Calculated properties

| Compound | Symmetry | Case | Method | Volume [Å³ per atom] | lab value |
|---|---|---|---|---|---|
| SrLaAsS | R3m | - | DFT-PBEsol | 27.9 | - |
| chalcopyrite copper gallium telluride | - | - | BEEF-vdW | 29.0 | - |
| TiPtSi | F-43m | +0.5% (001) biaxial strain | DFT (r2SCAN) | 16.9 | - |
| ordered Hg0.75Zn0.25Se0.5Te0.5 | Amm2 | - | Stillinger-Weber (force field) | 29.4 | - |
| AuInTe2 | P1 | +1.6% biaxial strain in the (001) plane | MS0 | 32.9 | - |
| In3Ga2AlSb6 | P-4m2 | - | DFT-PBEsol | 31.7 | - |
| antifluorite potassium telluride | - | uniaxial [001] strain of +3% | r²SCAN-L | 45.4 | unstrained K2Te (Fm-3m): volume = 46.50 Å³/atom (diffraction) |
| Sr2Ir2GaGe | P4mm | - | DFT (LDA) | 21.7 | - |
| V5Mo3 | Cmmm | - | DFT (r2SCAN) | 14.1 | - |
| MgScPt | Cmcm | - | PET-OMat-S (machine-learned potential) | 18.9 | - |
| velikite (Cu2HgSnS4) | - | - | DFT-PBEsol | 20.8 | - |
| Cs2K2CdP2 | R-3m | - | DFT-PBEsol | 39.4 | - |
| SnFe3Ge2 | P6/mmm | - | DFT (r2SCAN) | 15.7 | - |
| Mg2SeBr2 | P-3m1 | - | rev-vdW-DF2 | 24.2 | - |
| Mg3Zr4Al | P4/mmm | - | mBEEF | 20.8 | - |
| Pt4SiP | R-3m | - | DFT (r2SCAN) | 15.5 | - |
| Fe3CoPt2 | P4/mmm | - | DFT-PBEsol | 12.6 | - |
| In3P2 | R-3m | - | DFT-PBEsol | 21.9 | - |
| VTa2NbC4 | Pmmm | - | DFT (r2SCAN) | 10.7 | - |
| YZn2Ga2 | Fmmm | - | DFT (r2SCAN) | 17.9 | - |
| SnGe4Pb | P3m1 | - | PET-OMAD-S (machine-learned potential) | 27.6 | - |
| ZrSi5N8 | F-43m | - | PBE0 | 9.1 | - |
| Sr2CuO4 | I4/mmm | at 16 GPa | DFT (r2SCAN) | 11.7 | - |
| Sr2CaBN3 | P4/mmm | - | SevenNet-l3i5 (machine-learned potential) | 16.8 | - |
| Te2Se | R3m | at 1 GPa | rev-vdW-DF2 | 29.7 | - |
| CoCu5 | P2/m | - | r²SCAN+rVV10 | 11.4 | - |
| FrAlO2 | Fd-3m | - | DFT (r2SCAN) | 17.2 | - |
| Zr2TiNb6 | Fmmm | - | DFT (r2SCAN) | 19.0 | - |
| TaV2CN2 | Cm | - | PET-OMat-S (machine-learned potential) | 9.7 | - |
| TiPtAl | P6_3/mmc | uniaxial [11-20] strain of +1.2% | EAM (force field) | 16.6 | - |
| Hf5Cd | P4/mmm | -1% uniaxial strain along [100] | TM | 21.4 | - |
| TaSnS2Se2 | C2/m | - | r²SCAN+rVV10 | 22.5 | - |